Computed values

At the MACE-MPA-0 (machine-learned potential) level, tetragonal AgPdCuSn (I-4m2) shows a formation enthalpy of -0.17 eV per atom.

According to r2SCAN+SOC, rock-salt HfN (Fm-3m) has an atomic volume of 11.6 Å3/atom. As measured, HfN (Fm-3m) has a volume of 11.53 Å³/atom (diffraction).

At the PET-OMAD-S (machine-learned potential) level, trigonal RbKPdC2 (P3m1) shows a formation enthalpy of 0.07 eV per atom.

According to r2SCAN, monoclinic Cd4MgBeSe5Te (Cm) has a lowest optical-branch frequency at the BZ center (negative for an imaginary mode) of 33.17 cm⁻¹.

At the HSE06 level, cubic TiAgNiAl (F-43m) (remark: doubtful: it includes the strain energy of another functional's geometry) shows a formation enthalpy of -0.27 eV per atom.

According to BLYP, tetragonal BaCo2C2 (I4/mmm) has an atomic volume of 14.2 Å3/atom.

According to HSE06, monoclinic Mg2AgInSe4 (Cm) has a formation enthalpy of -0.96 eV per atom.

According to HSE06, rhombohedral In4GaAs3Sb2 (R3m) (under an applied pressure of 1.5 GPa) has a calculated bandgap energy of 0.00 eV.

According to r2SCAN, AuInAt4 (I-4) (on the lattice of AgInAt4) has a lowest optical-branch frequency at the BZ center (negative for an imaginary mode) of 12.96 cm⁻¹.

According to LDA, cubic TaW2Nb (F-43m) has an electronic density of states near the Fermi level (within about 0.2 eV) of 0.629 states/eV per atom, a G_H of 90.39 GPa, an isotropic Young's modulus in the Voigt–Reuss–Hill (VRH) scheme of 243.9 GPa, a single-crystal elastic constant C11 of 427.1 GPa, a single-crystal elastic constant C12 of 190.2 GPa and a single-crystal elastic constant C44 of 75.35 GPa.

At the r2SCAN level, orthorhombic Cd3HgSeTe3 (Pmm2) shows a lowest optical-branch frequency at the BZ center (negative for an imaginary mode) of 22.60 cm⁻¹, a lattice thermal conductivity at 300 K, averaged over x, y and z of 1.546 W/m·K and a directionally averaged lattice thermal conductivity at 300 K without isotope scattering of 1.554 W/m·K.

According to optB88-vdW, beta-SeO2 (Pmc21) has an atomic volume of 14.3 Å3/atom. Experimentally, SeO2 (P42/mbc) has a volume of 14.65 Å³/atom (173 K, diffraction).